Crystal & Space group & System & experiment & Method & Remark & Result \\
\hline
K4TlInCl6 & C2/m & +1.5% biaxial strain in the (010) plane & - & GLLB-SC & - & theoretical lowest direct bandgap 5.801 eV \\
Yb$_{4}$Sb$_{2}$O & I4/mmm & - & - & HSE06 & 4f levels left out & theoretical lowest direct bandgap 1.363 eV \\
ordered In$_{0.2}$Al$_{0.8}$As$_{0.2}$P$_{0.2}$Sb$_{0.6}$ & Cm & - & - & r2SCAN & - & theoretical lowest direct bandgap 1.178 eV \\
C$_{9}$Fe$_{3}$O$_{9}$Te$_{2}$ & P$\bar{1}$ & at 1.5 gigapascals & - & B1WC & - & theoretical lowest direct bandgap 2.820 eV \\
Sr2ZnPBi & P21/m & - & - & HSE06 & - & theoretical lowest direct bandgap 0.817 eV \\
C$_{22}$H$_{12}$S$_{4}$ & P$\bar{1}$ & at 3 gigapascals & - & RS-DDH & - & theoretical lowest direct bandgap 2.580 eV \\
ordered Ga$_{0.75}$Al$_{0.25}$N & Cm & - & Ga0.75Al0.25N (alloy, P63mc): band gap 3.95 eV (film, 106 nm, 300 K, spectroscopic ellipsometry) & HSE06@PBE & - & theoretical lowest direct bandgap 3.713 eV \\
CdGa$_{2}$S$_{2}$Se$_{2}$ & P1 & - & - & HSE06 & - & theoretical lowest direct bandgap 2.718 eV; Voigt–Reuss–Hill shear modulus 21.98 GPa; Young's modulus (Voigt–Reuss–Hill average) 55.39 GPa; Poisson's ratio (Hill) 0.260; polycrystalline longitudinal sound velocity 3.864 km/s; transverse sound velocity v$_{t}$ of the polycrystalline aggregate 2.200 km/s \\
C$_{4}$H$_{4}$AlI$_{3}$N$_{2}$ & P$\bar{1}$ & - & - & HSE06+D3(BJ) & - & theoretical lowest direct bandgap 3.190 eV \\
C$_{10}$H$_{2}$Cl$_{2}$O$_{2}$S$_{2}$ & P2$_{1}$/c & at 6 gigapascals & - & HSE06+D3(BJ) & - & theoretical lowest direct bandgap 0.910 eV \\
Cu6SnMoS8 & F-43m & - & - & HSE06 & - & theoretical lowest direct bandgap 1.685 eV \\
platinum dioxide & - & sheet & - & PBEsol & doubtful & theoretical lowest direct bandgap 2.207 eV \\
RbVN$_{2}$ & Fd$\bar{3}$m & at the lattice parameters of CsVN$_{2}$ & - & HSE06 & - & theoretical lowest direct bandgap 1.248 eV \\
BaSrTi2O6 & Pmm2 & - & BaSrTi2O6 (alloy, Pm-3m): smallest direct gap 3.96 eV (film, optical transmittance) & GW (G₀W₀@PBE) & - & theoretical lowest direct bandgap 4.080 eV \\
ordered PbTe$_{0.2}$Se$_{0.8}$ & C2/m & at 3 gigapascals & - & HSE06 & - & theoretical lowest direct bandgap 0.719 eV \\
C14H10In2Cl4O4 & P-1 & - & - & HSE06+D3(BJ) & - & theoretical lowest direct bandgap 4.367 eV \\
AgCNS & C2/c & -3% [100] uniaxial strain & - & N12-SX & - & theoretical lowest direct bandgap 3.755 eV \\
B$_{7}$NP$_{6}$ & I$\bar{4}$m2 & biaxial ε$_{∥}$ = +3%, (001) plane & - & mBJ & - & theoretical lowest direct bandgap 1.322 eV \\
C2Cl16Si6 & P-1 & at 1.5 GPa & - & MS-PBEl & - & theoretical lowest direct bandgap 5.015 eV \\
C$_{8}$H$_{16}$N$_{2}$O$_{8}$S$_{2}$ & P$\bar{1}$ & - & - & HISS & - & theoretical lowest direct bandgap 5.443 eV \\
Al3TeSe2 & C2/m & - & - & HSE06+D3 & - & theoretical lowest direct bandgap 2.608 eV \\
ordered Mg$_{0.2}$Hg$_{0.4}$Zn$_{0.4}$Se & R3m & at the lattice parameters of CdHg$_{2}$Zn$_{2}$Se$_{5}$ & - & MS0 & - & theoretical lowest direct bandgap 0.199 eV \\
ordered Mg$_{0.5}$Cd$_{0.5}$Se$_{0.5}$Te$_{0.5}$ & R3m & biaxial ε$_{∥}$ = -2%, (10$\bar{1}$0) plane & - & evGW0@PBEsol & - & theoretical lowest direct bandgap 1.927 eV \\
In$_{7}$P$_{4}$As$_{3}$ & R3m & R3m configuration, 43% heteroatomic pairs & - & HSE06 & - & theoretical lowest direct bandgap 0.920 eV; E$_{rel}$ (reference: R3m ordering, 29% unlike pairs) 0.109 meV per atom \\